- HfGeO4 [I41/a], +2.4% biaxial strain in the (001) plane: hybrid DFT (HSE06) computed smallest direct gap 5.887 eV
- silicon phosphide [R3m, rhombohedral]: hybrid DFT (HSE06) computed smallest direct gap 2.676 eV [observed: SiP (Cmc21): band gap = 1.71 eV]
- NaCdPO4 [I-4]: evGW0@r2SCAN computed smallest direct gap 6.905 eV
- CdGa4P4Se [R3m]: DFT-PBEsol computed smallest direct gap 1.193 eV
- Y2TeH4 [R-3m]: HSEsol computed smallest direct gap 2.039 eV, hole mass (harmonic mean over directions) 0.140 m_e, shear modulus (Hill average) 61.47 GPa, Young's modulus (Hill average) 147.9 GPa, elastic constant C11 180.5 GPa, elastic constant C12 41.17 GPa
- Sc3AlN4 [Cmmm], -1.5% biaxial strain in the (001) plane, other dimensions held: M05-2X computed smallest direct gap 4.057 eV
- YHfSbO6 [P312, trigonal]: hybrid DFT (HSE06) computed smallest direct gap 5.184 eV
- ordered K0.5Li0.5BeBi [P-3m1, trigonal]: hybrid DFT (HSE06) computed smallest direct gap 0.973 eV
- MgPb4Se5 [R3m, rhombohedral]: hybrid DFT (HSE06) computed smallest direct gap 1.629 eV
- Rb2AuCl [R-3m, rhombohedral]: DD-RSH-CAM computed smallest direct gap 4.550 eV
- AlBPSb [P3m1], -1% biaxial strain in the (0001) plane: SCAN0 computed smallest direct gap 2.818 eV
- ordered In0.25Al0.75P0.25As0.75 [Pmm2, orthorhombic]: WC computed smallest direct gap 1.209 eV
- CaHOF [R3m, rhombohedral], (0001) in-plane biaxial strain of +1.6%, no out-of-plane cell relaxation: WC computed smallest direct gap 5.064 eV
- GeSi5 [P3m1, trigonal], (0001) in-plane biaxial strain of -2.25%, no out-of-plane cell relaxation: DFT (LDA) computed smallest direct gap 1.557 eV
- CsLuO2 [P63/mmc, hexagonal]: RS-DDH computed smallest direct gap 5.031 eV
- ferroelectric LiTaO3 [R3c]: hybrid DFT (HSE06) computed smallest direct gap 5.348 eV [observed: smallest direct gap = 4.9 eV (298 K)]